orthorhombic SnAg3 (space group #59) was studied in LDA, where its bulk modulus equals 115 GPa. Within r2SCAN, rhombohedral In2C3N6 (space group #167) is found to have a bulk modulus of 82 GPa. orthorhombic ZnBaOTe (space group #63) was studied in r2SCAN, where its bulk modulus equals 46 GPa. When MoBaO4 (I41/a) is measured, the bulk modulus is 56 GPa (scheelite, high-pressure synchrotron powder X-ray diffraction). Within r2SCAN, scheelite-type MoBaO4 is found to have a bulk modulus of 63 GPa. Within r2SCAN+rVV10, Cd2Pb2SbP3 (space group C2) is found to have a bulk modulus of 53 GPa. Within r2SCAN+rVV10, La2AlGe2 (space group C2/c) is found to have a bulk modulus of 73 GPa. Within r2SCAN+rVV10, tetragonal Sn4RhLi (space group #140) is found to have a bulk modulus of 77 GPa. tetragonal Rh2YCa (space group #123) was studied in r2SCAN+rVV10, where its bulk modulus equals 93 GPa.